First-principles data

r2SCAN meta-GGA gives tungsten mononitride (No. 194) (+1.5% isotropic strain within the (0001) plane) an average volume per atom of 10 A^3/atom. In the lab, unstrained WN (P-6m2) shows a volume of 10.23 Å³/atom (diffraction).
r2SCAN meta-GGA gives RhSn (No. 198) ([110] axis strained uniaxially by +1%) an average volume per atom of 17 A^3/atom. In the lab, unstrained RhSn (P213) shows a volume of 16.90 Å³/atom (diffraction).
DFT (PBEsol) gives ordered Ba0.5Ca0.5TiO3 (No. 44) (-2% isotropic strain within the (001) plane) an average volume per atom of 12 A^3/atom.
SevenNet-0 (machine-learned potential) predicts that ordered In0.5Ga0.5AlO3 (No. 8) (-2% isotropic strain within the (010) plane) has an average volume per atom of 11 A^3/atom.
DFT (PBE) gives AuCu2AsSe3S (No. 8) ([001] axis strained uniaxially by +1.5%) an average volume per atom of 23 A^3/atom.
PBE+D4 gives Ga3PAsSb (No. 8) an average volume per atom of 24 A^3/atom.
PET-OMat-S (machine-learned potential) predicts that GaAl2N3 (P3m1) (-0.75% biaxial strain in the (10-10) plane) has an average volume per atom of 11 A^3/atom.
vdW-DF-cx gives B2 NiAl (Pm-3m) an average volume per atom of 12 A^3/atom. Experiment gives NiAl (Pm-3m) a volume of 11.96 Å³/atom (diffraction).
vdW-DF-cx gives B1 tantalum carbide an average volume per atom of 11 A^3/atom. As measured, TaC (Fm-3m) has a volume of 11.04 Å³/atom (diffraction).
DFT (PBE) predicts that Cd5HgS3Se3 (No. 8) (+2% isotropic strain within the (001) plane) has an average volume per atom of 29 A^3/atom.
PET-OMAD-S (machine-learned potential) gives ordered Ta0.5Nb0.5Co3 (No. 123) an average volume per atom of 12 A^3/atom.
PW91 predicts that NaCl-type tin(II) telluride has an average volume per atom of 33 A^3/atom. Experimentally, it has a volume of 31.55 Å³/atom (diffraction).